{"compound": "tetragonal SrMgAu2", "space_group": "P4/mmm, no. 123", "method": "AM05", "remark": "without LO-TO splitting", "ω_max(Γ) [cm^-1]": 216}
{"compound": "cubic ordered Sr0.75Ca0.25S", "space_group": "Pm-3m, no. 221", "method": "r2SCAN", "effective mass of electrons [mₑ]": 0.42}
{"compound": "cubic VRuAuZn", "space_group": "F-43m, no. 216", "method": "HSE06", "remark": "without LO-TO splitting", "ω_max(Γ) [cm^-1]": 219}
{"compound": "Zn3Ge", "space_group": "Pm-3m", "system": "on the lattice of Cu3Ge", "method": "rev-vdW-DF2", "density of states N(E) averaged over approximately EF ± 0.2 eV [states/eV per atom]": 0.292, "average Fermi velocity [10⁵ m/s]": 13.53}
{"compound": "tetragonal HfTiN2O", "space_group": "I4mm, no. 107", "method": "HSE12", "calculated minimum vertical band gap [eV]": 2.922}
{"compound": "rhombohedral RbK2Cu3AsP", "space_group": "R3m, no. 160", "method": "LDA", "average volume per atom [Å³/atom]": 22.3}
{"compound": "rhombohedral ordered In1.5Ga0.5Te3", "space_group": "R3, no. 146", "method": "TASK", "density of states N(E) averaged over approximately EF ± 0.2 eV [states/eV per atom]": 0.122}
{"compound": "tetragonal NaAuS2", "space_group": "P4/mbm, no. 127", "method": "r2SCAN", "effective mass of electrons [mₑ]": 0.65}
{"compound": "NiSnO3", "space_group": "R-3", "system": "-1.5% uniaxial strain along [11-20]", "method": "rigid-ion Morse (force field)", "E_strained − E_unstrained [meV/atom]": 1.772, "uniaxial stress σ (positive in tension) [GPa]": -3.366}
{"compound": "monoclinic Ba3Mg2As4", "space_group": "C2/m, no. 12", "system": "P = 6 GPa", "method": "r2SCAN0", "calculated minimum vertical band gap [eV]": 0.466}
{"compound": "tetragonal ordered Cs0.5K0.5NaTe", "space_group": "P4mm, no. 99", "system": "under biaxial strain of -1.2% in the (110) plane", "method": "PET-OMat-S (machine-learned potential)", "E_strained − E_unstrained [meV/atom]": 1.067, "average in-plane stress (tensile positive) [GPa]": -0.370}
{"compound": "rhombohedral CNH6F", "space_group": "R3m, no. 160", "method": "HSE06+D3", "calculated minimum vertical band gap [eV]": 8.477}
{"compound": "rhombohedral NiMoO3", "space_group": "R-3, no. 148", "system": "under biaxial strain of +2% in the (0001) plane", "method": "PBEsol", "density of states N(E) averaged over approximately EF ± 0.2 eV [states/eV per atom]": 0.435, "spin polarization near the Fermi level [%]": 20.01, "largest local magnetic moment (spin contribution) [μ_B]": 1.088, "E_strained − E_unstrained [meV/atom]": 6.982, "average in-plane stress (tensile positive) [GPa]": 5.365}
{"compound": "tetragonal CaY4", "space_group": "I4/m, no. 87", "method": "r2SCAN+SOC", "density of states N(E) averaged over approximately EF ± 0.2 eV [states/eV per atom]": 1.852}
{"compound": "rhombohedral Lu2AsTe", "space_group": "R-3m, no. 166", "method": "PBEsol", "single-crystal elastic constant C13 [GPa]": 56.17, "single-crystal elastic constant C33 [GPa]": 122.0, "single-crystal elastic constant C44 [GPa]": 66.81, "Hill-averaged Poisson ratio": 0.244, "polycrystalline longitudinal elastic wave velocity vl [km s⁻¹]": 3.884, "speed of sound (shear waves, polycrystal) [km s⁻¹]": 2.261}
{"compound": "YAlO3", "space_group": "P3m1", "method": "GAM", "single-crystal elastic constant C13 [GPa]": 17.23, "single-crystal elastic constant C33 [GPa]": 33.02, "single-crystal elastic constant C44 [GPa]": 21.35, "Hill-averaged Poisson ratio": 0.226, "polycrystalline longitudinal elastic wave velocity vl [km s⁻¹]": 5.125, "speed of sound (shear waves, polycrystal) [km s⁻¹]": 3.050, "expt.": "YAlO3 (Pnma): longitudinal speed of sound = 8.13 km/s (at room temperature, from the elastic moduli and density); YAlO3 (perovskite structure, Pnma): transverse speed of sound = 4.57 km/s (polycrystal)"}